Within DD-RSH-CAM, ordered CaS<sub>0.5</sub>Se<sub>0.5</sub> (R-3m) is found to have a theoretical direct gap E<sub>g</sub>,dir of 4.563 eV.
B1 CaTe was studied in PBEsol, where its theoretical direct gap E<sub>g</sub>,dir equals 2.493 eV.
Within revTPSS, Cd1 S3 Te2 Zn4 (R3m) is found to have a theoretical direct gap E<sub>g</sub>,dir of 0.503 eV.
Ag1 Al1 Te2 (P-4m2) was studied in r2SCAN, where its theoretical direct gap E<sub>g</sub>,dir equals 1.056 eV. In the lab, Ag1 Al1 Te2 (chalcopyrite, I-42d) shows a band gap of 2.35 eV.
cubic RbMgCl<sub>3</sub> (under biaxial strain of -0.5% in the (110) plane) was studied in DD-r2SCANH, where its theoretical direct gap E<sub>g</sub>,dir equals 8.307 eV.
RbIrS2 (R3m) was studied in HSE06, where its theoretical direct gap E<sub>g</sub>,dir equals 2.475 eV.
F3 H1 Si1 (Cmc2<sub>1</sub>) (at 1.5 GPa) was studied in HSE06+D3, where its theoretical direct gap E<sub>g</sub>,dir equals 10.16 eV.
Within HSE06, O2 Zr1 (P4<sub>2</sub>/nmc) ([100], [001] shear strain component = +4.5%) is found to have a theoretical direct gap E<sub>g</sub>,dir of 5.796 eV. Measurements on O2 Zr1 (tetragonal, P42/nmc) find a smallest direct gap of 5.87 eV (film, nanostructure, 5 nm layers in Al2O3 nanolaminate, Al2O3 absorption subtracted, optical transmission and reflection).
Within PBEsol, Cs1 H4 N2 Rb1 (Pm) (+3% biaxial (001) strain at constant perpendicular cell length) is found to have a theoretical direct gap E<sub>g</sub>,dir of 1.882 eV.
Ba1 Cu2 P4 (Fddd) (constrained to the BaAu<sub>2</sub>P<sub>4</sub> lattice) was studied in LDA (remark: doubtful: the gap is so narrow that the bands may be crossed or inverted), where its theoretical direct gap E<sub>g</sub>,dir equals 0.289 eV.
Ba2 Ga1 O6 Ta1 (Fm-3m) was studied in HSE06, where its theoretical direct gap E<sub>g</sub>,dir equals 5.470 eV.
O6 V2 Zn1 (Amm2) (under biaxial strain of +1% in the (001) plane) was studied in DD-r2SCANH, where its theoretical direct gap E<sub>g</sub>,dir equals 4.608 eV. When unstrained O6 V2 Zn1 (C2/m) is measured, the smallest direct gap is 2.6 eV (powder, diffuse reflectance).
Ga2Sb2Te5Se (Cm) (on the lattice of Ga2Al2Te5Se) was studied in LDA, where its theoretical direct gap E<sub>g</sub>,dir equals 0.654 eV.
Within DD-r2SCANH, ordered Ga<sub>0.2</sub>Al<sub>0.8</sub>P (Imm2) (constrained to the GaAl<sub>4</sub>As<sub>5</sub> lattice) is found to have a theoretical direct gap E<sub>g</sub>,dir of 2.744 eV.
Al5 As4 In2 P3 (R3m) was studied in PBEsol, where its theoretical direct gap E<sub>g</sub>,dir equals 0.966 eV.
Within DD-r2SCANH, Au2 Ca1 Ge1 S4 (I222) is found to have a theoretical direct gap E<sub>g</sub>,dir of 2.832 eV.
Within HLE17, SrPb3S4 (Cmmm) is found to have a theoretical direct gap E<sub>g</sub>,dir of 1.633 eV.
Within HSE06, CuGaC4N4 (P-43m) is found to have a theoretical direct gap E<sub>g</sub>,dir of 4.790 eV.
Within LDA+U, Cu2 Ge1 Mg1 Se4 (I-42m) (-1.5% uniaxial deformation along [001]) is found to have a theoretical direct gap E<sub>g</sub>,dir of 0.397 eV.
Ge1 N4 Si1 Sr2 (I-4) (constrained to the Ca<sub>2</sub>GeSiN<sub>4</sub> lattice) was studied in r2SCAN+D3(BJ), where its theoretical direct gap E<sub>g</sub>,dir equals 4.476 eV.
Within HSE06, Li1 S2 Sc1 (P-3m1) is found to have a theoretical direct gap E<sub>g</sub>,dir of 3.476 eV.
Within r2SCAN, Cl6 Cs1 In1 Pb1 (P312) (-2.4% [11-20] uniaxial strain, lateral dimensions fixed) is found to have a theoretical direct gap E<sub>g</sub>,dir of 4.063 eV.
N2 Na2 Si1 (C2/m) was studied in HSE06, where its theoretical direct gap E<sub>g</sub>,dir equals 1.288 eV.
Al5P3As2 (I-4m2) was studied in PBE0, where its theoretical direct gap E<sub>g</sub>,dir equals 3.030 eV.
Sr2SnI6 (C2/m) (+1.5% biaxial strain in the (001) plane) was studied in LDA, where its theoretical direct gap E<sub>g</sub>,dir equals 2.397 eV.
Ag1 Te2 Y1 (P2<sub>1</sub>2<sub>1</sub>2<sub>1</sub>) was studied in HSE06, where its theoretical direct gap E<sub>g</sub>,dir equals 1.309 eV.
Within MN12-SX, C2 Hf1 Si1 (P3m1) (-0.5% uniaxial deformation along [0001]) is found to have a theoretical direct gap E<sub>g</sub>,dir of 2.240 eV.
Ag1 Al2 Cu1 O4 (P-6m2) (+1% biaxial (0001) strain at constant perpendicular cell length) was studied in HSE06, where its theoretical direct gap E<sub>g</sub>,dir equals 3.592 eV.
Al2 Ca2 Se5 (P-3m1) (under biaxial strain of +0.5% in the (0001) plane) was studied in HISS, where its theoretical direct gap E<sub>g</sub>,dir equals 2.134 eV.
ordered Ge<sub>0.125</sub>Si<sub>0.875</sub> (Pmm2) was studied in GAM, where its theoretical direct gap E<sub>g</sub>,dir equals 1.008 eV.
Ge1 Si2 (Imma) (-3% biaxial (001) strain at constant perpendicular cell length) was studied in LDA (remark: doubtful: the gap is so narrow that the bands may be crossed or inverted), where its theoretical direct gap E<sub>g</sub>,dir equals 0.786 eV.
La1 Lu1 Nb2 O8 (Cm) (under biaxial strain of -2% in the (001) plane) was studied in HISS, where its theoretical direct gap E<sub>g</sub>,dir equals 5.405 eV.